First-principles data

[r2SCAN] Sr2AsI in R-3m: atomic volume = 36 Å³ per atom
[LDA] PbAu2Sb in P4/mmm, tetragonal: DOS near EF (about ±0.2 eV) = 0.447 states/eV per atom, mean magnitude of the group velocity on the Fermi surface = 11.02 10⁵ m/s
[rVV10] chromium selenide bromide in C2/m, monoclinic: K0 = 32 GPa
[LDA (VWN)] NiRu4Ge5 in C2/m, monoclinic: DOS near EF (about ±0.2 eV) = 0.634 states/eV per atom
[vdW-DF2] Ga3Rh4Mg in Cmmm, orthorhombic (remark: doubtful: it includes the strain energy of another functional's geometry): formation enthalpy = -0.5 eV per atom
[r2SCAN] Bi4CrTe7 in C2/m, monoclinic, biaxial ε∥ = -1.6%, (010) plane: DOS near EF (about ±0.4 eV) = 0.172 states/eV per atom, spin polarization near the Fermi level = 81.16 %, highest spin magnetic moment among all atomic sites = 3.810 μ_B, total energy per atom referenced to zero strain = 2.867 meV per atom, mean biaxial stress (tension positive) = -0.860 GPa
[r²SCAN+D3(BJ)] indium monoselenide in C2/m, monoclinic, biaxial ε∥ = -1%, (100) plane (remark: doubtful: it relaxed to a cell whose proportions differ from the given one's by over 8%): theoretical band-gap energy = 1.3 eV; vs expt.: unstrained InSe (phase not stated): band gap 1.2 eV (approximate)
[MACE-MPA-0 (machine-learned potential)] Mn2Co3In in P-3m1: atomic volume = 13 Å³ per atom
[PBE+U] Cs2Fe3ZrF12 in C2/m: unit cell dimension a = 13.13 angstrom, cell parameter along the b axis = 7.603 angstrom, lattice parameter c = 7.935 angstrom, β angle of the conventional unit cell = 123.5 °
[PET-OMat-S (machine-learned potential)] WNi3 in Pm-3n: isotropic shear modulus μ (Hill approximation) = 39.48 GPa, Hill-averaged Young's modulus = 112.3 GPa, c11 = 459.9 GPa, c12 = 133.0 GPa, c44 = 6.10 GPa, ν (Hill average) = 0.423
[PBEsol] BaPd2S4 in P21/m: theoretical Eg (direct) = 1.079 eV
[HSE06] ordered Ta0.5Nb0.5Rh3 in P4/mmm, tetragonal: DOS near EF (about ±0.2 eV) = 0.343 states/eV per atom
[rev-vdW-DF2] MoO3-II in P21/m, -1.5% biaxial strain in the (001) plane: atomic volume = 13 Å³ per atom; vs expt.: unstrained MoO3 (Pnma): volume 12.68 Å³/atom (293 K, diffraction)
[PBEsol] Cs2AgAuS2 in Ama2: isotropic shear modulus μ (Hill approximation) = 18.66 GPa, Hill-averaged Young's modulus = 48.21 GPa, ω_max(Γ) of the simulation cell = 288.1 cm⁻¹, energy difference ΔE with respect to the P-6m2 arrangement having 0% dissimilar-atom pairs = 4.011 meV per atom, ν (Hill average) = 0.292, longitudinal sound velocity vl (polycrystalline) = 3.186 km/s
[r2SCAN] Zn2MgO3 in P3m1, trigonal: theoretical Eg (direct) = 1.700 eV; vs expt.: Zn2MgO3 (alloy, P63mc): band gap 3.99 eV (film, optical transmission)
[LDA] TiSnS2Se2 in P-3m1 (remark: doubtful: it includes the strain energy of another functional's geometry): formation enthalpy = -0.8 eV per atom